Computed values

With optB88-vdW, we obtain for NbSiC2 in P6_3mc a DOS near E_F (about ±0.4 eV) of 0.379 states/eV per atom.
Calculations on NbTe2 in Pa-3 (constrained to the ReTe2 lattice) with GGA-PBEsol yield a DOS near E_F (about ±0.4 eV) of 1.172 states/eV per atom.
Calculations on ordered Sn0.25Si1.75GeC in P3m1 with revTPSS yield a DOS near E_F (about ±0.4 eV) of 0.145 states/eV per atom.
Calculations on WHf3O8 in P2/m (constrained to the WRu3O8 lattice) with WC yield a DOS near E_F (about ±0.4 eV) of 0.386 states/eV per atom.
Calculations on CdTe5 in Pmna with PBE+D3(BJ) yield a DOS near E_F (about ±0.4 eV) of 0.512 states/eV per atom.
With r²SCAN, we obtain for Fe3C in Pnma a DOS near E_F (about ±0.4 eV) of 0.563 states/eV per atom, a spin polarization near E_F of -39.54 % and a highest spin magnetic moment among all atomic sites of 2.312 μB.
With GGA-PBEsol, we obtain for Co4NiSi10 in R-3m (+1% isotropic strain within the (0001) plane) a DOS near E_F (about ±0.4 eV) of 0.286 states/eV per atom, a strain energy of 2.733 meV per atom and a mean in-plane stress (negative in compression) of 3.513 GPa.
With DFT-LDA, we obtain for Sr2HfRuO6 in P4/mbm a DOS near E_F (about ±0.4 eV) of 0.360 states/eV per atom.
Calculations on Ta2WC3 in C2/m (at a pressure of 15 GPa) with GGA-PBE yield a DOS near E_F (about ±0.4 eV) of 0.342 states/eV per atom.
With optB86b-vdW, we obtain for L11 PtCo in R-3m (remark: not the ground state) a DOS near E_F (about ±0.4 eV) of 1.558 states/eV per atom and a highest spin magnetic moment among all atomic sites of 1.782 μB. When PtCo (P4/mmm) is measured, the ordered moment is 1.7 μB (for Co, on a powder).
With r²SCAN, we obtain for SnZr2WTe8 in P3m1 a DOS near E_F (about ±0.4 eV) of 0.454 states/eV per atom.
Calculations on Pt2RhCu9 in P4/mmm with DFT-LDA yield a DOS near E_F (about ±0.4 eV) of 0.556 states/eV per atom.